DFT results

Compound & Space group & Case & Functional & Calculated minimum vertical band gap [eV] & experiment \\
\hline
ReO3-type tungsten(VI) oxide & - & uniaxially strained by -2% along [110] & r²SCAN & 1.932 & unstrained WO3 (P21/c): smallest direct gap 3.5 eV (direct optical gap, photoelectrochemical) \\
cubic BTO & - & - & PBE & 1.980 & band gap 3.41 eV (thermal gap from high-temperature equilibrium conductivity (above 600 C), conductivity minimum vs PO2) \\
2H delafossite copper gallium oxide & - & biaxially strained by +3% in the (0001) plane, cell otherwise fixed & HSEsol & 3.430 & CuGaO2 (Pna21): optical gap 1.47 eV (at an unstated temperature, by diffuse reflectance, on a powder) \\
LuH2Cl & P6/mmm & on the lattice of YH2Cl & r²SCAN & 1.517 & - \\